DFT results

- NbAl in P-6m2: PBE volume 17.3 Å³/atom
- monoclinic Cd2STe3Zn2 in Pm: PET-OMAD-S (machine-learned potential) volume 28.6 Å³/atom
- rhombohedral AsGaInSb in R3m: r2SCAN volume 28.9 Å³/atom
- CsRbAgAuCl6 in F-43m: r2SCAN volume 26.8 Å³/atom
- cubic AlCoMnTa in F-43m, +1.5% axial strain in the [110] direction: PW91 volume 13.2 Å³/atom
- rhombohedral O8Si3Ti in R-3m, R-3m atomic arrangement with 50% mixed pairs: rigid-ion Morse (force field) volume 18.5 Å³/atom
- tetragonal Hf2O6SnSr in P4/mmm, under an applied pressure of 2 GPa: rSCAN volume 13.7 Å³/atom
- rhombohedral AuCuF2 in R3m, under an applied pressure of 1.5 GPa: PET-OMat-S (machine-learned potential) volume 13.6 Å³/atom
- tetragonal Br3Cl3Cs2Pb2 in P4mm: PET-OMat-S (machine-learned potential) volume 40.8 Å³/atom
- tetragonal HfO6Sr2Ti in P4/mmm, +0.5% axial strain in the [100] direction: PET-OMat-S (machine-learned potential) volume 13.3 Å³/atom
- brookite O2Ti, -1% axial strain in the [001] direction: PET-OMAD-S (machine-learned potential) volume 10.6 Å³/atom; vs measured: unstrained O2Ti (Pbca): volume 10.72 Å³/atom (diffraction)
- hexagonal Fe3Mg8Sn in P63cm: PBE volume 19.5 Å³/atom
- orthorhombic Bi2GeSeTe3 in Imm2: r2SCAN volume 33.4 Å³/atom
- wurtzite AlSb in P63mc, -0.75% (10-10) biaxial strain: LDA volume 28.1 Å³/atom; vs measured: unstrained AlSb (F-43m): volume 28.86 Å³/atom (diffraction)
- tetragonal O6Sr2TiZr in P4/mcc, +2% (001) biaxial strain: rigid-ion Morse (force field) volume 13.5 Å³/atom
- Al2CoO4 spinel, -3.6% axial strain in the [110] direction: rigid-ion Morse (force field) volume 9.2 Å³/atom